How well do first-principles methods describe tetragonal Tm2Ge2O7?

Volume. Calculations give 12.63 Å³/atom with HSE06 and 12.59 Å³/atom with r2SCAN. In the lab it is 12.78 Å³/atom (diffraction).